DFT results

[MS0] cuprite dicopper oxide, under uniaxial strain of +3% in the [110] direction: volume = 12.9 Å³/atom [experiment: unstrained Cu2O (Pn-3m): volume = 12.96 Å³/atom (diffraction)]
[DFT (r2SCAN)] BaCa₂SiO₅ [P4̄2m, No. 111]: one-third of the trace of the high-frequency dielectric tensor = 3.227, direction-averaged n(0) = 1.796, birefringence Δn (n_e − n_o) = 0.003
[GW (G₀W₀@PBE)] NaCl-type sodium bromide, under uniaxial strain of -2% in the [110] direction: calculated direct gap E_g,dir = 6.724 eV [experiment: unstrained NaBr (rock-salt, Fm-3m): band gap = 7.5 eV (approximate)]
[DFT-PBEsol] TlCdRhF6 [P312]: E_form = -1.79 eV/atom
[PET-MAD-S 1.6 (machine-learned potential)] In₃AlP₃As [Amm2, No. 38]: volume = 25.0 Å³/atom
[DFT-PBEsol] CaIrAl₃ [I4mm, No. 107]: compression modulus = 83 GPa
[r2SCAN+D3(BJ)+SOC] Cs₂NaWF₆ [Fm3̄m, No. 225]: DOS near E_F (about ±0.2 eV) = 1.072 states/eV per atom
[hybrid DFT (HSE06)] Ba3Ca [Pm-3m]: DOS near E_F (about ±0.2 eV) = 1.135 states/eV per atom, average electron speed at the Fermi level = 2.701 10⁵ m/s
[hybrid DFT (HSE06)] HfWCu₄ [F4̄3m, No. 216], with the lattice vectors of HfWZn₄: DOS near E_F (about ±0.2 eV) = 0.457 states/eV per atom, spin polarization near the Fermi level = -44.15 %, max. atomic spin moment m_s = 2.231 μ_B
[r2SCAN+D3(BJ)] VNO2F6 [Cmmm] (remark: without LO-TO splitting): ω_max(Γ) = 2452 cm^-1
[DFT (r2SCAN)] RhAg₄ [I4/m, No. 87], under uniaxial strain of +2.4% in the [001] direction: volume = 16.6 Å³/atom
[r2SCAN-L] HfTi3Si2C6 [P3m1]: E_form = -0.24 eV/atom